Computed values

Compound & Symmetry & System & expt. & Functional & Remark & Result \\
\hline
NbHf$_3$O$_8$ & Pm$\bar{3}$m, no. 221 & +1.5% (001) biaxial strain & - & PET-OMat-S (machine-learned potential) & - & energy relative to the unstrained cell 8.385 meV/atom; mean in-plane stress, positive in tension 8.062 GPa \\
VHf$_2$AlO$_8$ & I$\bar{4}$, no. 82 & - & - & PET-OMat-S (machine-learned potential) & - & volume 10 Å³ per atom \\
AlGaInSb$_3$ & Cm, no. 8 & initial structure: Cm (No. 8), variant 2 & - & DFT (PBEsol) & - & density 5.198 g/cm³; mean distance to the nearest neighbour 2.679 Å; lattice constant a 14.68 Å; lattice constant b 4.431 Å; lattice constant c 6.263 Å; β of the conventional cell 115.2 ° \\
NiCl$_2$ & - & atomically thin sheet & - & PW91+U & - & electron affinity 4.6 eV \\
B2 AlRh & - & - & - & rSCAN & - & density of states within about 0.2 eV of the Fermi level 0.258 states/eV per atom; mean Fermi velocity 5.985 10⁵ m/s \\
ScCuPCl & R3m, no. 160 & constrained to the CuScAsCl lattice & - & PBE+D3(BJ) & doubtful & density of states within about 0.2 eV of the Fermi level 0.674 states/eV per atom \\
WZrSiN & R3m, no. 160 & external pressure of 20 GPa & - & revPBE & - & density of states within about 0.2 eV of the Fermi level 0.554 states/eV per atom; mean Fermi velocity 3.994 10⁵ m/s \\
NbLiO$_2$ & P6$_3$/mmc, no. 194 & external pressure of 1.5 GPa & - & HSE06@PBE & - & calculated smallest direct gap 2.422 eV \\
SnGeSi2N4 & I-4 & at 8 GPa & - & r2SCAN meta-GGA & - & density of states within about 0.2 eV of the Fermi level 0.113 states/eV per atom \\
MnPS$_3$ & C2/m, no. 12 & +0.75% [010] uniaxial strain & unstrained MnPS3 (monoclinic layered, antiferromagnetic, C2/m): ordered moment = 4.43 μB (for Mn, neutron powder diffraction) & rev-vdW-DF2 & - & largest spin moment on one atom 4.159 μB; energy relative to the unstrained cell 0.248 meV/atom; uniaxial stress, positive in tension 0.611 GPa \\
WRb$_2$O$_4$ & Fd$\bar{3}$m, no. 227 & - & - & r2SCAN meta-GGA & - & calculated band gap 5.0 eV \\
SnHfO4 & F-43m & - & - & PET-MAD-S 1.6 (machine-learned potential) & - & volume 29 Å³ per atom \\
RuPbO$_4$ & Cmmm, no. 65 & - & - & DFT (PBE) & - & energy of formation -0.9 eV per atom \\
tetragonal TiBaO$_3$ & P4mm, no. 99 & -0.8% (110) biaxial strain & TiBaO3 (P4mm): band gap = 3.3 eV (n-type) & DFT (PBE) & - & calculated band gap 1.8 eV \\
HfSiO$_4$ & P$\bar{3}$m1, no. 164 & - & HfSiO4 (phase not stated): density = 6.97 g/cm³ & r2SCAN meta-GGA & - & lattice constant a 5.504 Å; lattice constant c 10.13 Å; density 3.382 g/cm³; mean distance to the nearest neighbour 1.735 Å \\
L12 Al$_3$Lu & - & - & - & PET-OMAD-S (machine-learned potential) & - & shear modulus (Hill average) 54.50 GPa; Young's modulus (Hill average) 127.3 GPa; elastic constant C11 126.8 GPa; elastic constant C12 32.50 GPa; elastic constant C44 60.03 GPa; Poisson's ratio (Hill average) 0.168 \\
L12-ordered PtFe$_3$ & - & -2.4% (001) biaxial strain & - & MACE-MPA-0 (machine-learned potential) & - & energy relative to the unstrained cell 6.240 meV/atom; mean in-plane stress, positive in tension -3.741 GPa \\
NbTiN$_2$ & R$\bar{3}$m, no. 166 & - & - & rev-vdW-DF2 & - & density of states within about 0.2 eV of the Fermi level 0.431 states/eV per atom; mean Fermi velocity 7.065 10⁵ m/s; energy relative to the Pmm2 structure -123.3 meV/atom \\
Al$_3$YLa$_2$O$_9$ & Cmmm, no. 65 & - & - & MACE-MPA-0 (machine-learned potential) & - & volume 11 Å³ per atom \\
Ta$_5$W$_3$ & P2/m, no. 10 & shear strain of +3% between the [001] and [010] directions & - & r2SCAN meta-GGA & - & mean distance to the nearest neighbour 2.749 Å; shortest distance from Ta to its first shell of neighbours 2.738 Å; longest distance from Ta to its first shell of neighbours 3.326 Å \\
Sc2Ge2Te5 & P-3m1 & - & - & RPBE & - & calculated smallest direct gap 0.772 eV \\
Ga$_3$AlAs$_2$Bi$_2$ & Pm, no. 6 & -2% (001) biaxial strain & - & DFT (PBEsol) & - & density of states within about 0.2 eV of the Fermi level 0.098 states/eV per atom \\
In$_4$SeS$_3$ & P1, no. 1 & - & - & r2SCAN+D3(BJ) & - & volume 25 Å³ per atom \\
Mn$_2$Sb$_2$Te$_5$ & P$\bar{3}$m1, no. 164 & +1.5% [11$\bar{2}$0] uniaxial strain & - & PBE+D3(BJ) & - & volume 28 Å³ per atom \\
fcc Au & - & - & C44 = 43.6 GPa (fcc, single crystal), Poisson's ratio = 0.42, longitudinal speed of sound = 3.24 km/s (approximate), transverse speed of sound = 1.19 km/s (polycrystal), Debye temperature = 175 K (from electrical resistivity) & r2SCAN meta-GGA & - & elastic constant C44 26.64 GPa; Poisson's ratio (Hill average) 0.442; longitudinal speed of sound in a polycrystal 3.111 km/s; transverse speed of sound in a polycrystal 1.004 km/s; elastic Debye temperature 131.0 K \\
wurtzite GaAs & - & (0001) plane strained biaxially by +1.5%, remaining dimensions unchanged & unstrained GaAs (cubic, F-43m): band gap = 1.42 eV (direct) & HSE06 hybrid DFT & - & calculated smallest direct gap 1.081 eV \\
NiIrCoRuSi$_8$ & Pmm2, no. 25 & - & - & r2SCAN meta-GGA & - & calculated band gap 0.0 eV \\
YSi2TaO8 & I-4m2 & -1% uniaxial strain along [100] & - & HSE06@PBE & - & calculated band gap 5.3 eV \\
Ge$_7$Si & P3m1, no. 156 & [11$\bar{2}$0] axis strained by -2.25%, remaining dimensions unchanged & - & Tersoff (force field) & - & lowest optical phonon at the zone centre (negative if imaginary) 75.03 cm⁻¹ \\
ScK$_3$Cl$_6$ & Fm$\bar{3}$m, no. 225 & - & - & GLLB-SC & - & calculated smallest direct gap 7.128 eV \\
Au$_2$CsBr$_3$ & Cmcm, no. 63 & - & - & DFT (PBE) & - & hole mass (harmonic mean over directions) 1.101 m_e \\
Ni$_3$Fe$_5$ & C2, no. 5 & -3% [010] uniaxial strain & - & PET-OMat-S (machine-learned potential) & - & energy relative to the unstrained cell 4.498 meV/atom; uniaxial stress, positive in tension -4.185 GPa \\